First-principles data

Q: What does PET-OMAD-S (machine-learned potential) give for germanium?
A: The average volume per atom is 22.8 Å³/atom.
In the lab, it shows a volume of 22.64 Å³/atom (298 K, diffraction).